tetragonal GaIr2U2 (No. 127) was studied in PBEsol, where its ΔH_f equals -0.4 eV atom⁻¹.
Within LDA, cubic Mg2Ge is found to have a ΔH_f of -0.3 eV atom⁻¹. In experiments on Mg2Ge (Fm-3m), the formation enthalpy is -120 kJ/mol, or -0.4 eV/atom (most negative of the published measurements).
Within HSE06, tetragonal GaHg2LiTe4 (No. 121) is found to have a ΔH_f of -0.5 eV atom⁻¹.
A 2D sheet of monoclinic TaZr2Se5Te (No. 8) (layer number N = 1) was studied in optPBE-vdW (remark: doubtful: it includes the strain energy of another functional's geometry), where its ΔH_f equals -1.0 eV atom⁻¹.
CoNi4 (I4/m) was studied in HSE06 (remark: doubtful: it includes the strain energy of another functional's geometry), where its ΔH_f equals -0.1 eV atom⁻¹.
tetragonal CuAuSrSi2 (No. 119) was studied in PBEsol, where its ΔH_f equals -0.5 eV atom⁻¹.
Within r2SCAN+D3(BJ), monoclinic ordered Zr0.5Ti0.5Te2 (No. 12) is found to have a ΔH_f of -0.9 eV atom⁻¹.
Within r2SCAN+rVV10, scheelite-type HfGeO4 is found to have a ΔH_f of -2.9 eV atom⁻¹.
Within MS0, tetragonal Al2CuAgSe4 (No. 121) (remark: doubtful: it includes the strain energy of another functional's geometry) is found to have a ΔH_f of -0.6 eV atom⁻¹.
orthorhombic GeSeTe (No. 24) was studied in PET-MAD-S 1.6 (machine-learned potential), where its ΔH_f equals -0.2 eV atom⁻¹.
Zn2ZrTiSn2O10 (Cm) was studied in HSE06, where its ΔH_f equals -2.2 eV atom⁻¹.
orthorhombic ordered Ga0.2Al0.8P0.8As0.2 (No. 44) was studied in TPSS (remark: doubtful: it includes the strain energy of another functional's geometry), where its ΔH_f equals -0.6 eV atom⁻¹.
Within r2SCAN, orthorhombic AlGaBaSeS3 (No. 39) is found to have a ΔH_f of -1.5 eV atom⁻¹.
Within optB88-vdW, monoclinic SnPt2Sb3 (No. 6) (remark: doubtful: it includes the strain energy of another functional's geometry) is found to have a ΔH_f of -0.3 eV atom⁻¹.
orthorhombic CoZr4 (No. 72) was studied in HSE06 (remark: doubtful: it includes the strain energy of another functional's geometry), where its ΔH_f equals 0.0 eV atom⁻¹.
Within SG4, monoclinic Ag2TeSeS (No. 8) is found to have a ΔH_f of 0.0 eV atom⁻¹.
NiFe2Se4 (C2/m) was studied in PET-OMat-S (machine-learned potential), where its ΔH_f equals -0.2 eV atom⁻¹.
Within HSE06, orthorhombic PdHfSi2 (No. 26) (remark: doubtful: it includes the strain energy of another functional's geometry) is found to have a ΔH_f of -0.5 eV atom⁻¹.
tetragonal ordered HfSi0.5Ge0.5O4 (No. 119) was studied in HSE06, where its ΔH_f equals -3.1 eV atom⁻¹.
orthorhombic Ni5Pt6Si (No. 65) was studied in r2SCAN+rVV10, where its ΔH_f equals -0.2 eV atom⁻¹.
Within r2SCAN, tetragonal RhIr5Ti2 (No. 139) is found to have a ΔH_f of -0.8 eV atom⁻¹.
orthorhombic Ti2HfSe (No. 63) was studied in HSE06 (remark: doubtful: it includes the strain energy of another functional's geometry), where its ΔH_f equals -0.7 eV atom⁻¹.
trigonal Al2In2N3P (No. 156) was studied in TM (remark: doubtful: it includes the strain energy of another functional's geometry), where its ΔH_f equals -0.4 eV atom⁻¹.
tetragonal MgCs2Br4 (No. 139) was studied in r2SCAN+SOC (remark: doubtful: it includes the strain energy of another functional's geometry), where its ΔH_f equals -2.0 eV atom⁻¹.
Within r2SCAN-L, orthorhombic Sc3Ca4Li (No. 65) (remark: doubtful: it includes the strain energy of another functional's geometry) is found to have a ΔH_f of 0.3 eV atom⁻¹.
Within r2SCAN, monoclinic HgAu3LiHf (No. 8) is found to have a ΔH_f of -0.3 eV atom⁻¹.
Within LDA, orthorhombic AgYBaSe3 (No. 63) (remark: doubtful: it includes the strain energy of another functional's geometry) is found to have a ΔH_f of -1.7 eV atom⁻¹.
Within LDA, SrCaAg2O4 (P-1) (remark: doubtful: it includes the strain energy of another functional's geometry) is found to have a ΔH_f of -1.8 eV atom⁻¹.
Within MACE-MPA-0 (machine-learned potential), YNiGa2 (Cmcm) is found to have a ΔH_f of -0.7 eV atom⁻¹.
orthorhombic CuSbSF2 (No. 63) was studied in r2SCAN, where its ΔH_f equals -1.4 eV atom⁻¹.
Within LDA, orthorhombic ordered Ba0.25Sr0.75MgAg (No. 38) (remark: doubtful: it includes the strain energy of another functional's geometry) is found to have a ΔH_f of -0.2 eV atom⁻¹.
Within mBEEF, cubic HgCs2F6 (No. 225) (remark: doubtful: it includes the strain energy of another functional's geometry) is found to have a ΔH_f of -1.9 eV atom⁻¹.